Computed values

Q: What does DFT-r2SCAN give for Ti3NbIn2 (P-3m1)?
A: The bulk modulus is 119 GPa.

Q: What does DFT-r2SCAN give for Ti$_{2}$MnFe (P4/mmm)?
A: The bulk modulus is 55 GPa.

Q: What does DFT-r2SCAN give for VFeSb (P-3m1)?
A: The bulk modulus is 100 GPa.

Task: estimate the DFT-r2SCAN result for Rh$_{5}$PtGa$_{4}$ (P4/mmm).
Answer: bulk modulus 217 GPa

Task: estimate the r2SCAN+U result for Ca2CoRuO6 (P-1).
Answer: bulk modulus 170 GPa

Q: What does HSEsol give for alpha-GeTe (R3m)?
A: The bulk modulus is 42 GPa.
When it is measured, the bulk modulus is 35 GPa (synchrotron powder XRD in a diamond anvil cell).

Q: What does DFT-r2SCAN give for CrCo (Pm$\bar{3}$m)?
A: The bulk modulus is 233 GPa.

Q: What does DFT-r2SCAN give for UPd2Al3 (P6/mmm)?
A: The bulk modulus is 125 GPa.
Experimentally, it has a bulk modulus of 159 GPa (powder, 295 K, synchrotron XRD in diamond anvil cell).